First-principles data

r²SCAN+U run on Sr3Mn2TaO9 in P-3m1 finished: maximum spin moment within an atomic sphere = 2.99 μB
r²SCAN+U run on SrMg14NiO16 in Pmmm finished: maximum spin moment within an atomic sphere = 1.64 μB
r2SCAN meta-GGA run on K3CuF6 (tripotassium hexafluorocuprate) in P21/c finished: maximum spin moment within an atomic sphere = 1.22 μB, altermagnetic stabilisation energy, min E_other − min EAM = -0.6 meV per magnetic atom
r2SCAN meta-GGA run on UPt2Si2 in C2/m finished: maximum spin moment within an atomic sphere = 2.36 μB [measured: UPt2Si2 (P4/nmm): ordered moment = 1.93 μB (for U, the component along c, beside a modulation of 0.72 μB, at 2.3 K, by neutron diffraction, on a single crystal)]
r2SCAN meta-GGA run on Sc5Co2Al4 in Pbam finished: maximum spin moment within an atomic sphere = 0.84 μB, average spin splitting in the highest 1 eV of occupied states = 0.021 eV, mean spin-splitting energy over the first 1 eV of the unoccupied bands = 0.018 eV, max. current spin polarization P_max = 6 %, altermagnetic stabilisation energy, min E_other − min EAM = -0.3 meV per magnetic atom
r2SCAN meta-GGA run on CoNi3Ga4 in I4/mmm finished: maximum spin moment within an atomic sphere = 1.28 μB
r²SCAN+rVV10 run on Rb2PbUSe4 in P2/m finished: maximum spin moment within an atomic sphere = 2.01 μB
r²SCAN+U run on Ag3Ni2O4 in P63/mmc finished: maximum spin moment within an atomic sphere = 1.33 μB, altermagnetic stabilisation energy, min E_other − min EAM = -15 meV per magnetic atom
r²SCAN+U run on BaV4F12 in I4/mmm finished: maximum spin moment within an atomic sphere = 1.91 μB, average spin splitting in the highest 1 eV of occupied states = 0.013 eV, mean spin-splitting energy over the first 1 eV of the unoccupied bands = 0.001 eV, altermagnetic stabilisation energy, min E_other − min EAM = 2.6 meV per magnetic atom
r²SCAN+U run on KTl2Ni2F7 in I4/mmm finished: maximum spin moment within an atomic sphere = 1.73 μB
r²SCAN+U run on FeZrTaO6 in P42nm finished: maximum spin moment within an atomic sphere = 4.05 μB, altermagnetic stabilisation energy, min E_other − min EAM = -6.7 meV per magnetic atom
r2SCAN meta-GGA run on Ti4CrGe3 in I4/mcm finished: maximum spin moment within an atomic sphere = 2.55 μB
r2SCAN meta-GGA run on CrAl2 in Cmcm finished: maximum spin moment within an atomic sphere = 2.29 μB
r2SCAN meta-GGA run on K2Ru3O8 in C2/m finished: maximum spin moment within an atomic sphere = 1.35 μB
r²SCAN+U run on Ag2NiF8 in P21/c finished: maximum spin moment within an atomic sphere = 1.71 μB, average spin splitting in the highest 1 eV of occupied states = 0.014 eV, mean spin-splitting energy over the first 1 eV of the unoccupied bands = 0.014 eV
r2SCAN meta-GGA run on TiCo6Ge6 in P6/mmm finished: maximum spin moment within an atomic sphere = 0.57 μB
r2SCAN meta-GGA run on NaY2IrO6 in P21/c finished: maximum spin moment within an atomic sphere = 0.84 μB, altermagnetic stabilisation energy, min E_other − min EAM = -9.7 meV per magnetic atom
r²SCAN+U run on KNaCoO3 in C2/c finished: maximum spin moment within an atomic sphere = 2.15 μB
r²SCAN+U run on LaCe2UO8 in Pmmm finished: maximum spin moment within an atomic sphere = 0.88 μB
r²SCAN+rVV10 run on InCrTe4 in C2/m finished: maximum spin moment within an atomic sphere = 3.18 μB
r2SCAN meta-GGA run on Ti2Mn3Ga in P63/mmc finished: maximum spin moment within an atomic sphere = 2.94 μB
r²SCAN+U run on SrFeO3 (strontium ferrate(IV)) in C2221 finished: maximum spin moment within an atomic sphere = 3.31 μB, average spin splitting in the highest 1 eV of occupied states = 0.016 eV, mean spin-splitting energy over the first 1 eV of the unoccupied bands = 0.020 eV, altermagnetic stabilisation energy, min E_other − min EAM = 6.8 meV per magnetic atom [measured: SrFeO3 (cubic perovskite, Pm-3m): ordered moment = 2.96 μB (single crystal, for Fe, 2 K, single-crystal neutron diffraction)]
r2SCAN meta-GGA run on Sc2MnPt3Si4 in P-4m2 finished: maximum spin moment within an atomic sphere = 3.36 μB
r²SCAN+rVV10 run on NpO2Br in P21/m finished: maximum spin moment within an atomic sphere = 1.76 μB